Computed values

## Ge2 P2 Te5 (space group #164)
r²SCAN+rVV10 results
atomic volume: 26.2 Å^3/atom

## Al1 In1 N2 (space group #166)
PBEsol results
remark: doubtful: it includes the strain energy of another functional's geometry
ΔH_f: -0.48 eV per atom

## Co1 H4 Li1 O4 (space group #2)
rVV10 results
atomic volume: 7.2 Å^3/atom

## manganese arsenide (space group #194)
PBEsol results
magnetic moment: 1.22 μB per atom
measured: saturation moment per atom 1.7 μB (hexagonal NiAs-type, single crystal, 0 K, magnetization)

## Ag1 Cr2 Cu1 O4 (space group #12)
LDA results
magnetic moment: 0.75 μB per atom

## titanium dioxide (space group #152)
Buckingham (force field) results
atomic volume: 21.4 Å^3/atom
measured: TiO2 (P42/mnm): volume 10.40 Å³/atom (diffraction)

## Ag2 B1 C2 (space group #139)
r2SCAN results
DOS near E_F (about ±0.2 eV): 0.345 states/eV per atom

## rutile GeO2 (space group P42/mnm), +2% uniaxial strain along [100], other dimensions held
PBEsol+D3(BJ) results
strain-induced change in total energy: 3.533 meV per atom
longitudinal stress in uniaxial tension (+) or compression (−): 5.969 GPa